Calculated properties

* Ca<sub>2</sub>Rh<sub>4</sub>InSn<sub>3</sub> (space group P-4m2): r²SCAN DOS at E<sub>F</sub> 0.47 per eV per atom
* AgRh<sub>2</sub>F<sub>11</sub> (space group I4/mcm): r²SCAN Drude plasma energy ħΩ_p 0.52 eV, root-mean-square Fermi velocity 0.60 ×10⁵ m/s, interconnect figure of merit ρλ 113 ×10⁻¹⁶ Ω m², plasma frequency along the direction where it is lowest 0.47 eV, maximum plasma frequency 0.55 eV, product of bulk resistivity and mean free path (ρ<sub>0λ</sub>) along the optimal axis 106 ×10⁻¹⁶ Ω m²
* Sr<sub>4</sub>AgIn (space group C2/c): r²SCAN average atomic basin volume of strontium from Bader analysis 29.7 Å^3, average atomic basin volume of silver from Bader analysis 53.2 Å^3, average atomic basin volume of indium from Bader analysis 74.9 Å^3
* TlNpPuO<sub>6</sub> (space group C2/m): r²SCAN+U enthalpy of formation -2.55 eV atom⁻¹
* CsBr<sub>4</sub> (space group P2<sub>1</sub>/c): r²SCAN+rVV10 m*<sub>h</sub>,b 5.2 m0, m<sub>h</sub> at 11° to [001] 7.3 m0, hole effective mass at 11° from the a* axis 8.1 m0
* orthorhombic CsFeO<sub>2</sub>: r²SCAN+U average atomic basin volume of cesium from Bader analysis 31.3 Å^3, average atomic basin volume of iron from Bader analysis 9.5 Å^3, average atomic basin volume of oxygen from Bader analysis 16.6 Å^3
* Eu<sub>4</sub>Ir (space group I4<sub>1</sub>/amd): r²SCAN volume per atom 34.6 Å³ per atom [measured: volume = 37.28 Å³/atom (diffraction)]
* Ba2CaTc2N6 (space group C2/m): r²SCAN r2SCAN gap without SOC 1.82 eV